formula, space group, system, functional, remark, result, measured
Er₃CoI₃(101), P2₁/m, no spin, r2SCAN+rVV10, -, WF 3.40 eV, -
defect pyrochlore Pb₄Ru₄O₁₃, -, -, DFT-r2SCAN, -, ρ_calc 8.78 g cm⁻³; ΔE vs. competing phases -40 meV/atom; cohesive energy per atom 4.76 eV per atom; DOS(EF) 0.27 per eV per atom, -
Na₂₆ScNb₇O₃₂, P1, -, DFT-HSE06, -, calculated bandgap 4.26 eV, -
CaY₂HfSe₆, C2/m, element: Se, r2SCAN+rVV10, -, surface V_Se formation energy 4.24 eV, -
HfZn, R-3m, -, DFT-r2SCAN, -, compression modulus 116 GPa, -
RbNa₆Zn₈InF₂₄, R3, -, r2SCAN+rVV10, -, volume per atom 12.1 A^3/atom, -
TiNb15Co16Ge12Si4, Pm, (010) surface, DFT-r2SCAN, -, surface formation energy 2.50 J/m2, -
Ni₃Ga₃Ge₂, R3m, -, DFT-r2SCAN, -, ΔE vs. competing phases 40 meV/atom; DOS(EF) 0.27 per eV per atom, -
Sc₂Mg₂Zr₄Nb₂Al₉, R-3m, -, DFT-r2SCAN, -, formation energy from the elements -0.44 eV per atom, -
Ti6CN5, C2/m, -, DFT-r2SCAN, -, ρ_calc 5.33 g cm⁻³; ΔE vs. competing phases -6 meV/atom; cohesive energy per atom 6.78 eV per atom; DOS(EF) 0.34 per eV per atom, -
ScNb₃O₆(0001), P6₃22, -, DFT-r2SCAN, -, ionization potential 2.31 eV, -
Sr7Ru2O12, Pbam, -, DFT-PBEsol, -, compression modulus 101 GPa, -
La₂HfN₃, P-3m1, -, DFT-r2SCAN, -, formation energy from the elements -1.63 eV per atom, -
Mo₁₉Si₅B₁₆, Pmm2, -, DFT-r2SCAN, -, net magnetic moment μ 0.00 μB/atom, -
Li₂BiTaO₆(010), Pc, -, band alignment in G0W0 (on r2SCAN's bands), a learned potential puts a cut that couldn't be used 0.26 J/m² lower, IP (G0W0) 8.82 eV; G0W0 electron affinity of the most stable surface 5.96 eV, -
Fe₇Pd₃, P-1, -, DFT-r2SCAN, -, G 49 GPa; Young's modulus E 134 GPa, "Fe7Pd3 (alloy, Fm-3m): Young's modulus 72 GPa (295 K, vibrating reed)"
MgTi₆TaN₈, Fm-3m, -, revTPSS, -, ρ_calc 6.49 g cm⁻³; DOS(EF) 0.40 per eV per atom, -
Mg₄W₃TeO₁₆, C2, neutral oxygen vacancy, DFT-HSE06, -, total magnetic moment change ΔM upon vacancy formation 0.00 Bohr magnetons, -
Cd₇Sb₂Te₄(101), P4₂/nmc, -, r2SCAN+rVV10, may be polar, surface formation energy 0.43 J/m2, -
Sc₂HfFe₅Co, R-3m, -, DFT-r2SCAN, -, mean energy for a set of vacant lattice sites 2.86 eV, -
HgZn₂Si₈P₂, P-3m1, -, r2SCAN+rVV10, -, compression modulus 71 GPa, -
Zr₅Al₃C(20-21), P6₃/mcm, -, DFT-r2SCAN, -, surface formation energy 1.96 J/m2, -
FeNi₁₅Cu₄, P2₁/m, -, DFT-r2SCAN, the magnetic order is undecided, net magnetic moment μ 0.67 μB/atom, -
Sr6Sn2O, P21/c, -, DFT-r2SCAN, -, volume per atom 32.8 A^3/atom, -